Ag2ZnPbS4 (space group I-42m, #121), under biaxial strain of +2.4% in the (100) plane, other dimensions fixed by PBE -> calculated energy gap 0.00 eV
Ga2AlNAs2 (space group P3m1, #156), -1.5% equibiaxial strain in (0001) by PBE -> (0001) out-of-plane strain 0.768 %
Ge3Si3N8 (space group C2) by GLLB-SC (remark: doubtful) -> direction-averaged hole mass m_h (harmonic mean) 1.679 mₑ
HgMn5O8 (space group F-43m) by r2SCAN -> calculated E_CBM − E_VBM over the mesh k-points only (may exceed the true E_g, taken as 0 if below 0.1 eV) 0.00 eV
GaAlNAs (space group P3m1, #156), -1% equibiaxial strain in (0001) by PBEsol -> cell volume per atom 15.8 A^3/atom
MoTiN2 (space group P4/mmm, #123), at 2.5 GPa by r2SCAN -> density of states within about 0.2 eV of the Fermi energy 0.556 states/eV per atom
rocksalt TaC (space group Fm-3m, #225) by revPBE -> formation energy per atom -0.65 eV per atom; vs measured: formation enthalpy -144.1 kJ/mol (298 K)
PbSrTi2O6 (space group P4mm, #99) by PBEsol -> calculated smallest valence-to-conduction band gap at the same k-point 2.381 eV
CsInMo2O8 (space group P-3m1, #164) by r2SCAN (remark: doubtful: it includes the strain energy of another functional's geometry) -> formation energy per atom -2.20 eV per atom
Ti2Ta2Si3Ge (space group Pmm2) by PBEsol -> density of states within about 0.2 eV of the Fermi energy 0.500 states/eV per atom
ZrSiC2 (space group P3m1) by revPBE -> direction-averaged hole mass m_h (harmonic mean) 0.626 mₑ
Mg4Zn3O7 (space group Imm2, #44), +1% equibiaxial strain in (010) by MACE-MPA-0+D3(BJ) (machine-learned potential) -> cell volume per atom 9.7 A^3/atom
Au3Cd (space group Fm-3m, #225) by PBEsol -> lowest Γ-point phonon frequency excluding acoustic modes (imaginary reported as negative) 83.95 cm-1
Cs2MgH2F2 (space group I4/mmm), +1.5% uniaxial strain along [001] by PBEsol -> cell volume per atom 18.7 A^3/atom
Sc2SbFeO6 (space group Cm, #8) by LDA -> maximum local spin moment 3.762 Bohr magnetons
Hf2ZrCN2 (space group C2, #5), -1.2% equibiaxial strain in (001) by PBE -> cell parameter a 5.553 Å, b-axis lattice constant 9.640 Å, lattice constant c 5.656 Å, density 11.32 g/cm^3, mean NN distance 2.264 Å, shortest bond length from Hf to its first coordination sphere 2.254 Å
ScIn2GaO6 (space group R3, #146), -3% equibiaxial strain in (10-10) by SevenNet-l3i5 (machine-learned potential) -> E(ε) − E(0) 16.78 meV per atom, mean in-plane stress σ_∥ (positive = tensile) -7.482 GPa
Y2HfTiO7 (space group Cm, #8), at 2.5 GPa by MACE-MPA-0 (machine-learned potential) -> cell volume per atom 12.6 A^3/atom
Ti3Ga (space group I4/mmm, #139) by LDA -> density of states within about 0.2 eV of the Fermi energy 0.922 states/eV per atom, average Fermi velocity 2.627 10⁵ m/s
cubic perovskite KBiO3 (space group Pm-3m, #221) by PBEsol -> density 6.550 g/cm^3, mean NN distance 2.284 Å, cell parameter a 4.218 Å, average Bi-site bond length (6 nearest neighbors) 2.109 Å; vs measured: a = 4.229 Å (cubic perovskite, high-pressure synthesised)
Cd2ZnI6 (space group P-3m1, #164) by PET-OMAD-S+D3(BJ) (machine-learned potential) -> elastic modulus C44 9.58 GPa, ν_VRH 0.274
TiSiC2 (space group P3m1, #156), -2.4% equibiaxial strain in (0001) by PBE -> (0001) out-of-plane strain 2.473 %
NiO8Cl2, isolated sheet, biaxial strain ε_∥ = -0.5% by PBEsol -> ionization energy 7.70 eV
NbN (space group Fm-3m) by LDA (remark: doubtful) -> density of states within about 0.2 eV of the Fermi energy 0.428 states/eV per atom
WNbS2Se2 (space group P3m1, #156) by GFN1-xTB (tight binding) -> cell volume per atom 17.6 A^3/atom
face-centered cubic Ir by PBE -> cell volume per atom 14.4 A^3/atom; vs measured: volume 14.15 Å³/atom (diffraction)
WVO4 (space group P2_1/c, #14) by PBE -> total magnetic moment per atom 0.38 Bohr magnetons per atom
ordered W0.5Mo0.5 (space group R-3m, #166) by PBE -> density of states within about 0.2 eV of the Fermi energy 0.786 states/eV per atom, average Fermi velocity 6.583 10⁵ m/s, relative energy vs. the P21/m polymorph 387.3 meV per atom
Hf2TiN3 (space group P-3m1, #164), under biaxial strain of -4.5% in the (0001) plane, other dimensions fixed by CHGNet 0.3.0 (machine-learned potential) -> E(ε) − E(0) 71.07 meV per atom, mean in-plane stress σ_∥ (positive = tensile) -25.22 GPa
ordered InTe0.5S0.5 (space group Ima2, #46), at 3 GPa by PBEsol -> cell volume per atom 25.4 A^3/atom
PbAl2GeO6 (space group P-3m1, #164) by HSE06 -> calculated energy gap 0.00 eV
MgZn2Te3 (space group Cm, #8), +1% uniaxial deformation along [100] by PBEsol (remark: without LO-TO splitting) -> highest Γ-point phonon frequency 283 cm-1